First-principles data

rock-salt gallium monotelluride (uniaxially strained by -1% along [111]) was studied in r2SCAN, where its volume equals 25.1 Å³/atom. Experiment gives unstrained GaTe (C2/m) a volume of 29.94 Å³/atom (diffraction).